Simulation summary

We ran SevenNet-0 (machine-learned potential) on Pt3NiGe2Si2 (space group Pm) (-0.8% biaxial strain in the (010) plane) and found that its volume is 15.4 Å³ per atom. We ran DFT-PBEsol on cubic TiZnLa2O6 (space group Fm-3m, No. 225) and found that its density is 6.760 g/cm³, its mean distance to the nearest neighbour is 2.091 Å, its lattice constant a is 7.822 Å and its mean distance from the Zn site to its 6 nearest neighbours is 1.999 Å. When LiCuPbN2 (space group P-4m2) is calculated with DFT-PBEsol, the density is 7.932 g/cm³, the mean distance to the nearest neighbour is 2.182 Å, the lattice constant a is 3.741 Å, the lattice constant c is 4.573 Å and the mean distance from the Cu site to its 6 nearest neighbours is 2.182 Å. We ran SevenNet-0 (machine-learned potential) on tetragonal ordered Ba0.5Sr0.5NbO3 (space group P4/mmm, No. 123) and found that its shear modulus (Hill average) is 70.17 GPa, its Young's modulus (Hill average) is 185.0 GPa, its Poisson's ratio (Hill average) is 0.318, its longitudinal speed of sound in a polycrystal is 6.618 km/s, its transverse speed of sound in a polycrystal is 3.417 km/s and its elastic Debye temperature is 472.6 K. When triclinic VNbZnCdO7 (space group P1, No. 1) (biaxial ε_∥ = -3%, (001) plane) is calculated with DFT-PBE, the calculated smallest direct gap is 2.959 eV. When monoclinic ordered AlSe0.625S0.375 (space group Pm, No. 6) (biaxial ε_∥ = +1.6%, (001) plane) is calculated with PBE+D3(BJ), the mean electron mass is 0.48 electron masses. When zinc-blende InP (space group F-43m) is calculated with DFT-r2SCAN (remark: without LO-TO splitting), the top optical phonon is 296 cm⁻¹. When it is measured, the highest zone-centre phonon is 302 cm⁻¹ (zinc blende, confocal micro-Raman). We ran DFT-PBEsol on SrCaHf2O6 (space group Fm-3m) and found that its Poisson's ratio (Hill average) is 0.259, its longitudinal speed of sound in a polycrystal is 6.574 km/s, its transverse speed of sound in a polycrystal is 3.751 km/s and its elastic Debye temperature is 518.9 K. We ran DFT-PBEsol on tetragonal Ni3Co2Si10 (space group I4/mmm, No. 139) (biaxial ε_∥ = -3%, (001) plane) and found that its strain normal to the (001) plane is 3.669 %. We ran DFT-PBEsol on rhombohedral SnTi2MnO6 (space group R3, No. 146) (biaxial ε_∥ = +1.5%, (0001) plane) and found that its lattice constant a is 5.315 Å, its lattice constant c is 14.40 Å, its density is 5.167 g/cm³, its mean distance to the nearest neighbour is 1.971 Å, its shortest distance from Sn to its first shell of neighbours is 2.384 Å and its longest distance from Sn to its first shell of neighbours is 2.484 Å. We ran DFT-PBEsol on rhombohedral Hg2AsBr (space group R3m, No. 160) (lattice parameters set to Hg2AsCl values) and found that its density of states within about 0.2 eV of the Fermi level is 0.137 states/eV per atom. When trigonal ordered W0.5Mo0.5N (space group P-3m1, No. 164) is calculated with optB88-vdW, the lowest optical phonon at the zone centre (negative if imaginary) is 130.3 cm⁻¹. When monoclinic ordered Mo0.25W0.75S1.5Se0.5 (space group Cm, No. 8) is calculated with DFT-r2SCAN, the calculated smallest direct gap is 1.508 eV. We ran DFT-PBE on orthorhombic Ni3CoTi2Si6 (space group Amm2, No. 38) (+3% [001] uniaxial strain, lateral dimensions fixed) and found that its calculated band gap is 0.00 eV. When monoclinic ordered WS0.25Se1.5Te0.25 (space group Cm, No. 8) (-2.25% biaxial (100) strain at constant perpendicular cell length) is calculated with GFN1-xTB (tight binding) (remark: doubtful), the mean electron mass is 0.47 electron masses. We ran GW (G0W0@LDA) on B3 AlAs and found that its calculated band gap is 1.90 eV. In experiments on it, the band gap is 2.1 eV (zinc blende, photoresponse of surface barrier contact). When rock-salt YSe (space group Fm-3m, No. 225) is calculated with DFT-PBE, the bulk modulus is 79 GPa. In experiments on it, the bulk modulus is 82 GPa. When tetragonal ordered CdS0.5Se0.5 (space group P-4m2, No. 115) (biaxial ε_∥ = -1.5%, (001) plane) is calculated with Stillinger-Weber (force field), the volume is 25.7 Å³ per atom. When tetragonal MgCaNH (space group I-4m2, No. 119) (lattice parameters set to CaMgNF values) is calculated with WC, the calculated band gap is 1.33 eV. When HfSnZr2O6Se2 (space group Fmm2) is calculated with DFT-r2SCAN, the energy of formation is -2.63 eV per atom. We ran DFT-PBEsol on monoclinic PdPtCoFe9 (space group Pm, No. 6) and found that its volume is 12.0 Å³ per atom. When 2H-NbS2 (P = 2 GPa) is calculated with GFN1-xTB (tight binding), the lowest optical phonon at the zone centre (negative if imaginary) is -51.46 cm⁻¹. We ran DFT (LDA) on trigonal SiC (space group P3m1, No. 156) and found that its volume is 10.2 Å³ per atom. Measurements on SiC (R3m) find a volume of 10.35 Å³/atom (diffraction). When monoclinic Y4PO4Cl (space group C2/m, No. 12) is calculated with DFT-PBE (remark: doubtful), the hole mass (harmonic mean over directions) is 0.403 m_e.